Simulation summary

trigonal SnCsSbBr6 (P312) by MACE-MPA-0 (machine-learned potential) -> atomic volume 46.6 Å3/atom
trigonal ordered In0.25Al0.75As (P3m1) by r²SCAN -> atomic volume 24.2 Å3/atom
rhombohedral LuYO3 (R32) by PET-OMat-S (machine-learned potential) -> atomic volume 14.2 Å3/atom
rhombohedral Sc2SbSe (R-3m) by PET-OMat-S (machine-learned potential) -> atomic volume 23.0 Å3/atom
trigonal Al2MoTi3 (P-3m1) by EAM (force field) -> atomic volume 17.7 Å3/atom
Ca2RhNi2 (Immm) by AM05 -> atomic volume 18.0 Å3/atom
trigonal In2YS3 (P-3m1) by PBEsol -> atomic volume 23.6 Å3/atom
orthorhombic ScLuTe2BrCl (Pmm2), +3% equibiaxial strain in (001) by PET-OMAD-S+D3(BJ) (machine-learned potential) -> atomic volume 29.8 Å3/atom
rhombohedral ordered In0.6Al0.4P0.2As0.8 (R3m) by PBEsol -> atomic volume 25.4 Å3/atom
tetragonal ordered Sn0.8Ge0.1Si0.1 (I-4) by r²SCAN -> atomic volume 32.2 Å3/atom
monoclinic AuAgLa2O6 (Pm) by LDA -> atomic volume 14.3 Å3/atom
La4Se3SCl4 (Pm) by r²SCAN -> atomic volume 25.1 Å3/atom
trigonal NbSTe (P3m1) by rVV10 -> atomic volume 24.2 Å3/atom
orthorhombic Sn3Co6V2Ti (Immm), external pressure of 4 GPa by PET-OMat-S (machine-learned potential) -> atomic volume 13.5 Å3/atom
Ca2LaS3 (P-3m1) by PET-OMat-S (machine-learned potential) -> atomic volume 24.0 Å3/atom
MgMoN2 (P63/mmc), -3% biaxial strain in the (10-10) plane by SevenNet-0 (machine-learned potential) -> atomic volume 9.6 Å3/atom [measured: unstrained MgMoN2 (P63/mmc): volume 9.68 Å³/atom (298 K, diffraction)]
monoclinic PtSrAs2 (P2/m) by optB88-vdW -> atomic volume 23.8 Å3/atom
orthorhombic TaZn2N3 (Cmc21) by PBEsol -> atomic volume 12.4 Å3/atom
RbMg4Sb3 (P4/mmm), at 2 GPa by HSE06 -> atomic volume 29.1 Å3/atom
tetragonal MgZr2ScN (P4/mmm), +2.4% equibiaxial strain in (001) by PBEsol -> atomic volume 18.5 Å3/atom
hexagonal Au2Nb (P6/mmm) by r²SCAN -> atomic volume 17.2 Å3/atom [measured: volume 16.89 Å³/atom (diffraction)]
orthorhombic NaS3 (Imm2) by r²SCAN -> atomic volume 23.3 Å3/atom
hexagonal Al6Hf2Y (P6/mmm) by r2SCAN+SOC -> atomic volume 18.4 Å3/atom
orthorhombic AlY2N3 (Immm), +0.8% equibiaxial strain in (010) by optB86b-vdW -> atomic volume 12.8 Å3/atom
tetragonal PdFeZr4 (P4/mmm) by PBEsol -> atomic volume 18.4 Å3/atom
trigonal Ga2CuPd2Y (P-3m1) by r2SCAN-L -> atomic volume 17.2 Å3/atom
chalcopyrite SnZnAs2, +0.5% equibiaxial strain in (001) by r²SCAN -> atomic volume 25.4 Å3/atom [measured: unstrained SnZnAs2 (I-42d): volume 25.04 Å³/atom (diffraction)]
chalcopyrite CuBS2, under uniaxial strain of +0.5% in the [110] direction by r²SCAN -> atomic volume 14.1 Å3/atom
Y2NBr3 (C2/m) by PBEsol -> atomic volume 26.0 Å3/atom
monoclinic HgZnMg4O6 (C2/m) by LDA -> atomic volume 10.2 Å3/atom
rhombohedral AlB4Sb5 (R3m) by HSE06 -> atomic volume 19.9 Å3/atom
orthorhombic PbCdCu2S2Te2 (Fmm2), external pressure of 2 GPa by PBEsol -> atomic volume 24.8 Å3/atom